First-principles data

At the r2SCAN+D3 level, perovskite sodium manganese trifluoride shows an atomic volume of 12.4 A^3/atom. Experiment gives it a volume of 12.76 Å³/atom (diffraction).
According to LDA, intermetallic YGa (Cmcm) has an atomic volume of 22.4 A^3/atom. When it is measured, the volume is 23.79 Å³/atom (diffraction).
At the revPBE level, ZrCa$_3$Si$_2$O$_9$ (P2$_1$/c) shows an atomic volume of 13.8 A^3/atom. In experiments on ZrCa3Si2O9 (P21/c), the volume is 13.05 Å³/atom (diffraction).
At the PBE level, cubic pyrochlore silver antimonate shows an atomic volume of 14.2 A^3/atom. In experiments on it, the volume is 13.44 Å³/atom (298 K, diffraction).